Calculated properties

O3 V1 Zn1 [No. 2], (001) face, 15.0 Å thin film; HSE06; magnetic moment per atom 0.20 μ_B/atom
Co1 Ni1 Pd2 [No. 160], (11-20) face, 5.3 Å thin film; r2SCAN; magnetic moment per atom 0.90 μ_B/atom
Al3 Co1 Ni3 [No. 44], (100) face, 6.6 Å thin film; r2SCAN+rVV10; magnetic moment per atom 0.32 μ_B/atom
Co3 Mn1 [No. 187]; HSE06; magnetic moment per atom 2.20 μ_B/atom; vs expt.: Co0.75Mn0.25 (alloy, Fm-3m): saturation moment per atom = 0.5 μB (magnetisation)
TaNi3, (0001) film, about 13 Å thick, with Co for the outermost Ni; HSE12; magnetic moment per atom 0.23 μ_B/atom
Co5 Ga1 [No. 12]; PBEsol+SOC; magnetic moment per atom 1.19 μ_B/atom
Al3 Co2 Zn1 [No. 123], (110) face, 8.1 Å thin film; r2SCAN; magnetic moment per atom 0.27 μ_B/atom
O4 Ta1 Ti1 [No. 14], (010) face, 9.4 Å thin film; PBEsol; magnetic moment per atom 0.00 μ_B/atom
UPt2Sn [P63/mmc], (11-20) surface, 10.3 Å film; LDA; magnetic moment per atom 0.37 μ_B/atom
Ni4 Zn1 [No. 87], (110) face, 11.7 Å thin film; HSE06 (remark: doubtful: the cells may be in different spin or electronic states, so their differences needn't come from the stated change); magnetic moment per atom 0.60 μ_B/atom
Ir1 Mn1 Ta1 Ti1, (110)-cut slab, film thickness ~9 Å; PBEsol (remark: doubtful); magnetic moment per atom 0.03 μ_B/atom
Co2P2O7 [P21/c], (010) surface, 14.5 Å film; PBEsol (remark: not the ground state); magnetic moment per atom 0.55 μ_B/atom
Cl4 Cs2 F2 Mn1 [No. 139], (100) face, 13.8 Å thin film; PBEsol; magnetic moment per atom 0.33 μ_B/atom
Te6 V2 Zr1 [No. 12], freestanding sheet, 2-layer; rVV10 (remark: doubtful: the cells may differ in a second way, such as a distortion that only some of them made, so their differences needn't come from the stated change); magnetic moment per atom 0.30 μ_B/atom
Co2 Ni1 Pt1 [No. 139], (100) face, 7.2 Å thin film; WC; magnetic moment per atom 1.21 μ_B/atom
Co1 Fe2 Ni2 Pd1 [No. 12]; PBEsol; magnetic moment per atom 1.41 μ_B/atom
RuFeRhGa [F-43m], (110) surface, 4.2 Å film; PBEsol; magnetic moment per atom 0.85 μ_B/atom
In1 Ni5 [No. 65], (100) face, 3.6 Å thin film; PBEsol; magnetic moment per atom 0.42 μ_B/atom
λ-MnO2, (001) face, 4.0 Å thin film; r2SCAN+rVV10 (remark: not the ground state); magnetic moment per atom 1.00 μ_B/atom
Al5 Co8 In1 Mn2 [No. 10]; r2SCAN; magnetic moment per atom 0.66 μ_B/atom
B3 Fe1 Mn1 [No. 63], (001) face, 5.9 Å thin film; r2SCAN+rVV10; magnetic moment per atom 0.84 μ_B/atom
MgNi3F8 [R-3m]; rev-vdW-DF2; magnetic moment per atom 0.50 μ_B/atom
Co1 La2 O6 Rh1 [No. 148]; r2SCAN; magnetic moment per atom 0.40 μ_B/atom
F3 In1 Mn1 [No. 12], (100) face, 10.8 Å thin film; r2SCAN+rVV10 (remark: not the ground state); magnetic moment per atom 1.00 μ_B/atom
Mo2 Pd1 V3 [No. 123], (101) face, 8.7 Å thin film; SOGGA; magnetic moment per atom 0.22 μ_B/atom
BaVF6 [R-3m], (11-20) surface, 11.1 Å film; HSE06; magnetic moment per atom 0.12 μ_B/atom
Al1 Fe3 Ge1, (10-11)-cut slab, approximately 8 Å thick, indexed in the ordered unit cell, with In on the outermost Al sites; r2SCAN; magnetic moment per atom 1.39 μ_B/atom
Au1 C1 Mn2 [No. 166], (11-20) face, 7.2 Å thin film; HSE06; magnetic moment per atom 1.67 μ_B/atom
Ti2CuAl3 [P63/mmc], (10-10) surface, 8.9 Å film; PBEsol; magnetic moment per atom 0.18 μ_B/atom
Ni1 O6 Sb2 [No. 136]; r2SCAN; magnetic moment per atom 0.22 μ_B/atom
CsReF6 [R-3], (11-20) surface, 12.1 Å film; PBEsol; magnetic moment per atom 0.25 μ_B/atom
Ni1 Pt5 [No. 65], (010) face, 5.8 Å thin film; PBEsol+SOC; magnetic moment per atom 0.23 μ_B/atom